DFT results

Calculations on tetragonal strontium titanium tantalum oxide Sr<sub>2</sub>TiTaO<sub>6</sub> [P4/mmm, No. 123] (-1.5% uniaxial deformation along [100]) with WC yield a volume of 12.4 Å³ per atom.
With MACE-MPA-0 (machine-learned potential), we obtain for rhombohedral B<sub>4</sub>NPSb<sub>2</sub> [R3m, No. 160] (at 1 gigapascals) a volume of 13.7 Å³ per atom.
With DFT (PBEsol), we obtain for ZrTi7N4 [Amm2] (-1% uniaxial strain along [001]) a density of states within about 0.4 eV of the Fermi level of 0.533 states/eV per atom.
With MACE-MPA-0 (machine-learned potential), we obtain for hexagonal hafnium tungsten nitride HfWN<sub>2</sub> [P-6m2, No. 187] a bulk modulus of 190 GPa.
Experimentally, unstrained Sn (A5, I41/amd) has a density of 7.3 g/cm³ (298 K). Calculations on BC8 Sn (-2% uniaxial deformation along [001]) with DFT (PBEsol) yield a density of 6.326 g/cm³, a mean distance to the nearest neighbour of 2.842 Å, a shortest distance from Sn to its first shell of neighbours of 2.842 Å, a longest distance from Sn to its first shell of neighbours of 2.850 Å and a mean transverse strain of 0.636 %.
Experimentally, unstrained FeGe (cubic B20, P213) has a saturation moment per atom of 0.5 μB. With DFT (PBEsol), we obtain for hexagonal FeGe (applied [0001]–[1-100] shear of +2.4%) a net moment of 0.64 μB per atom.
With DFT-LDA, we obtain for B2 AlCo a volume of 11.0 Å³ per atom.
Calculations on tetragonal gadolinium yttrium silicide GdYSi<sub>4</sub> [I-4m2, No. 119] (applied [001]–[100] shear of +1.12%) with DFT (PBEsol) yield a mean distance to the nearest neighbour of 2.560 Å, a shortest distance from Y to its first shell of neighbours of 3.020 Å and a longest distance from Y to its first shell of neighbours of 3.135 Å.
With HSEsol, we obtain for an ultrathin sheet of vanadium telluride VTe<sub>2</sub> a net moment of 0.33 μB per atom.
Calculations on Hf2ZrO6 [P-3m1] with DFT (PBEsol) yield a calculated smallest direct gap of 3.598 eV.
With PW91, we obtain for monoclinic iron nickel phosphide Fe<sub>3</sub>NiP<sub>4</sub> [Pm, No. 6] (+3% uniaxial deformation along [100]) a density of states within about 0.2 eV of the Fermi level of 0.453 states/eV per atom.
In experiments on C (P63/mmc), the volume is 8.82 Å³/atom (diffraction). Calculations on graphite (C) [P6<sub>3</sub>/mmc, No. 194] with r²SCAN+rVV10 yield a volume of 8.7 Å³ per atom.
Calculations on B2 AlNi [Pm-3m, No. 221] (under biaxial strain of -1.6% in the (111) plane) with EAM (force field) yield a lowest optical phonon at the zone centre (negative if imaginary) of 317.0 cm⁻¹.
Calculations on monoclinic Cd<sub>4</sub>SSe<sub>2</sub>Te [Pm, No. 6] (-1.5% uniaxial deformation along [010]) with DFT (PBE) yield an energy relative to the unstrained cell of 1.030 meV/atom and a uniaxial stress, positive in tension of -0.628 GPa.
Calculations on tetragonal Mg<sub>4</sub>SeTe<sub>3</sub> [P-4m2, No. 115] with PBEsol+D3(BJ) yield a calculated band gap of 2.12 eV.
Calculations on tetragonal Ga<sub>2</sub>NSb [P-4m2, No. 115] with PET-OMAD-S (machine-learned potential) (remark: doubtful: the cell is unstable against strain in DFT) yield an elastic constant C11 of 74.08 GPa, an elastic constant C12 of 111.5 GPa, an elastic constant C13 of 72.37 GPa, an elastic constant C33 of 113.0 GPa and an elastic constant C44 of 37.07 GPa.